Simulation summary

| Crystal | Symmetry | observed | Functional | Volume [Å³/atom] |
|---|---|---|---|---|
| hexagonal Gd2O2S | P-3m1 | volume = 17.12 Å³/atom (diffraction) | MACE-MPA-0 (machine-learned potential) | 17.3 |
| tetragonal Y4SiGeS2 | I-4m2 | - | MACE-MPA-0 (machine-learned potential) | 23.4 |
| monoclinic Co3Si3Ge | Cm | - | SG4 | 12.5 |
| triclinic Fe4Co6NiPd5 | P-1 | - | PBEsol | 12.1 |
| tetragonal MgBeSi2P4 | I-4 | - | HSE06 | 18.6 |
| monoclinic LuSc3H4O4Se4 | Cm | - | MACE-MPA-0+D3(BJ) (machine-learned potential) | 14.3 |
| Ca2PtAu | P21/m | - | PBEsol | 23.2 |
| BaO | P63/mmc | - | PBEsol | 24.1 |
| tetragonal Sr2Fe2OSe2F2 | I4/mmm | - | r2SCAN | 17.3 |
| trigonal FrAg3S2 | P-3m1 | - | HSE06 | 34.5 |
| monoclinic Nb2Pt2Ag5Pd3 | Cm | - | HSE06 | 16.3 |
| orthorhombic Ga2Mg3Bi3 | Fmmm | - | PBEsol | 24.4 |
| tetragonal Rh2Zn | I4/mmm | - | PET-OMAD-S (machine-learned potential) | 13.3 |
| orthorhombic BaCaCdPAs | Cmc21 | - | r2SCAN | 27.7 |
| trigonal Hf2ZrW3N6 | P3 | - | r2SCAN | 11.6 |
| BaMo3Te3 | P63/m | - | PET-MAD-S 1.6 (machine-learned potential) | 26.6 |